Simulation summary

According to PBEsol, Ir2Rh3Pt2 [C2/m] has a near-Fermi-level density of states (DOS, window half-width ≈ 0.2 eV) of 1.321 states/eV per atom. At the OFR2 level, Cr$_{4}$Al [I4/m, No. 87] shows a near-Fermi-level density of states (DOS, window half-width ≈ 0.2 eV) of 0.629 states/eV per atom. According to rSCAN, PdNi$_{2}$Si$_{2}$ [I4/mmm, No. 139] has a near-Fermi-level density of states (DOS, window half-width ≈ 0.2 eV) of 0.586 states/eV per atom. At the rev-vdW-DF2 level, VSeS [R$\bar{3}$m, No. 166] shows a near-Fermi-level density of states (DOS, window half-width ≈ 0.2 eV) of 0.801 states/eV per atom. According to r2SCAN, Mn$_{2}$Pd$_{3}$Ni [C2/m, No. 12] has a near-Fermi-level density of states (DOS, window half-width ≈ 0.2 eV) of 0.590 states/eV per atom, a spin polarization around the Fermi energy of -51.08 % and a maximum local spin moment of 4.093 μB. At the HSE06 level, PdTe$_{5}$ [C2/m, No. 12] (biaxially strained by +2% in the (001) plane) shows a near-Fermi-level density of states (DOS, window half-width ≈ 0.2 eV) of 0.082 states/eV per atom. According to vdW-DF-cx, Heusler NbCo$_{2}$Al [Fm$\bar{3}$m, No. 225] has a near-Fermi-level density of states (DOS, window half-width ≈ 0.2 eV) of 0.401 states/eV per atom, an average Fermi velocity of 2.880 10⁵ m/s, a spin polarization around the Fermi energy of 35.06 % and a maximum local spin moment of 0.995 μB. Experimentally, NbCo2Al (Fm-3m) has an ordered moment of 0.67 μB (for Co). At the r2SCAN level, TaW$_{2}$BC [Pmc2$_{1}$, No. 26] shows a near-Fermi-level density of states (DOS, window half-width ≈ 0.2 eV) of 0.466 states/eV per atom. According to optB88-vdW, CoSn2 [I4/mcm] (-2.25% uniaxial strain along [001]) has a near-Fermi-level density of states (DOS, window half-width ≈ 0.2 eV) of 0.554 states/eV per atom, an elastic strain energy of 4.005 meV atom⁻¹ and a uniaxial tensile stress (negative in compression) of -3.306 GPa. At the r2SCAN level, Al$_{3}$Cu$_{4}$ [I4/mmm, No. 139] ([001] axis strained uniaxially by -0.5%) shows a near-Fermi-level density of states (DOS, window half-width ≈ 0.2 eV) of 0.183 states/eV per atom, an elastic strain energy of 0.142 meV atom⁻¹ and a uniaxial tensile stress (negative in compression) of -0.630 GPa. According to v2-sregTM, TaMo$_{2}$S$_{3}$Se$_{3}$ [Cm, No. 8] (biaxially strained by +0.5% in the (001) plane) has a near-Fermi-level density of states (DOS, window half-width ≈ 0.2 eV) of 0.339 states/eV per atom. According to LDA (VWN), CaLaZn [I4mm, No. 107] ([100] axis strained uniaxially by +1.6%) has a near-Fermi-level density of states (DOS, window half-width ≈ 0.2 eV) of 0.907 states/eV per atom and an average Fermi velocity of 2.626 10⁵ m/s. According to r2SCAN, Tl$_{2}$CuCl$_{2}$Br$_{2}$ [I4/mmm, No. 139] (+2% biaxial strain in (110), no Poisson relaxation) has a near-Fermi-level density of states (DOS, window half-width ≈ 0.2 eV) of 0.505 states/eV per atom, an elastic strain energy of 3.531 meV atom⁻¹ and an average in-plane normal stress (+ tensile, − compressive) of 1.024 GPa. At the WC level, MnCu$_{3}$Zn$_{4}$ [P4/mmm, No. 123] (biaxially strained by +1.5% in the (100) plane) shows a near-Fermi-level density of states (DOS, window half-width ≈ 0.2 eV) of 0.346 states/eV per atom, a spin polarization around the Fermi energy of -18.12 % and a maximum local spin moment of 2.617 μB. At the r2SCAN level, TiMnCoGa [F$\bar{4}$3m, No. 216] (-2.4% biaxial strain in (001), no Poisson relaxation) (remark: doubtful) shows a near-Fermi-level density of states (DOS, window half-width ≈ 0.2 eV) of 0.965 states/eV per atom, an average Fermi velocity of 2.121 10⁵ m/s, a spin polarization around the Fermi energy of -43.09 %, a maximum local spin moment of 3.275 μB, an elastic strain energy of 15.98 meV atom⁻¹ and an average in-plane normal stress (+ tensile, − compressive) of -7.121 GPa. At the HSE06+D3(BJ) level, monoclinic HfTaS₂Se₂ [C2/m] shows a near-Fermi-level density of states (DOS, window half-width ≈ 0.2 eV) of 0.263 states/eV per atom. According to r²SCAN+rVV10+SOC, titanium oxybromide [Pmmn, No. 59] has a near-Fermi-level density of states (DOS, window half-width ≈ 0.2 eV) of 0.542 states/eV per atom. At the r²SCAN+rVV10 level, CaAg$_{2}$Si$_{2}$ [I4/mmm, No. 139] (+2.4% biaxial strain in (100), no Poisson relaxation) shows a near-Fermi-level density of states (DOS, window half-width ≈ 0.2 eV) of 0.281 states/eV per atom, an elastic strain energy of 13.87 meV atom⁻¹ and an average in-plane normal stress (+ tensile, − compressive) of 4.580 GPa. At the TM level, Sr$_{3}$Al [P4/mmm, No. 123] shows a near-Fermi-level density of states (DOS, window half-width ≈ 0.2 eV) of 0.977 states/eV per atom and an average Fermi velocity of 3.236 10⁵ m/s. According to LDA, SrCd$_{2}$Sn$_{2}$ [P2$_{1}$/m, No. 11] has a near-Fermi-level density of states (DOS, window half-width ≈ 0.2 eV) of 0.194 states/eV per atom. At the vdW-DF-cx level, La2InSi2 [C2/m] shows a near-Fermi-level density of states (DOS, window half-width ≈ 0.2 eV) of 0.469 states/eV per atom. At the r²SCAN+SOC level, Pb2RuTaO6 [P4/mmm] shows a near-Fermi-level density of states (DOS, window half-width ≈ 0.2 eV) of 0.214 states/eV per atom, a maximum local spin moment of 0.770 μB and a largest orbital moment magnitude on any atom of 0.011 μB. At the MS-PBEl level, lutetium monogermanide [Cmcm, No. 63] shows a near-Fermi-level density of states (DOS, window half-width ≈ 0.2 eV) of 0.424 states/eV per atom and an average Fermi velocity of 5.462 10⁵ m/s. According to LDA (VWN), Re6CoNi [P-6m2] has a near-Fermi-level density of states (DOS, window half-width ≈ 0.2 eV) of 0.819 states/eV per atom.